DFT results

Compound, Symmetry, System, Functional, Mean atomic volume [Å³/atom], experiment
Sc2SbS, "C2/m, #12", -, HSE06, 21.1, -
2H-barium nickelate, "P6_3/mmc, #194", -, r2SCAN+rVV10, 13.0, volume = 13.20 Å³/atom (diffraction)
CdZn3Se3Te, Pmm2, +1.2% uniaxial strain along [010], r2SCAN, 25.7, -
Ba4Pd3PtTe4, C2, -, HSE06, 29.3, -
ordered Sr0.2Ca0.8O, "C2/m, #12", +1.6% biaxial strain in the (001) plane, PBEsol, 14.5, -
ordered Mg0.8Zn0.2O, "Immm, #71", -3% biaxial strain in the (010) plane, r2SCAN, 9.0, -
Cs2KAuF6, "Fm-3m, #225", -, LDA, 18.2, -
Al3Sc2Au2Zn, "P-4m2, #115", -, SevenNet-l3i5 (machine-learned potential), 17.4, -
In5Ga2Sb3As4, "R3m, #160", -3.6% uniaxial strain along [0001], HSE06, 29.1, -
NiAuIn2, "P-3m1, #164", -, BEEF-vdW, 21.1, -
ordered Mg0.4Cd0.4Hg0.2Te, "Imm2, #44", -1.6% biaxial strain in the (100) plane, MACE-MPA-0 (machine-learned potential), 35.4, -
V4Pt, "R-3m, #166", -, LDA, 12.9, -
ordered V2Te0.5Se0.5, "Imma, #74", -, BEEF-vdW, 18.1, -
CoRhSi4, "P4/mmm, #123", -, r2SCAN, 13.6, -
AgPd, "P4/nmm, #129", 4 + 4 superlattice, CHGNet 0.3.0 (machine-learned potential), 16.6, -
LaFe2Ge, "R-3m, #166", -, HSE06, 20.7, -
ordered Hf0.5Ti1.5MoPt, "I4mm, #107", +1.2% biaxial strain in the (110) plane, r2SCAN, 16.4, -
stannite Cu2ZnSiTe4, -, -, optB88-vdW, 28.0, -
ordered AlSnSe1.5S0.5, "Fmm2, #42", -4.5% uniaxial strain along [010], HISS, 25.1, -
Sr3Ag2PdZn3Ga3, Cm, -, r2SCAN, 23.5, -
BiGaO2S, "P4mm, #99", -, r2SCAN+rVV10, 16.0, -
wurtzite cadmium telluride, "P6_3mc, #186", +3% biaxial strain in the (11-20) plane, Stillinger-Weber (force field), 35.8, unstrained CdTe (F-43m): volume = 34.01 Å³/atom (diffraction)
Ti6HfSiC4, "P-6m2, #187", -, vdW-DF2, 13.5, -
ordered W0.5Mo0.5SiC2, "P3m1, #156", -1% uniaxial strain along [0001], r2SCAN, 11.4, -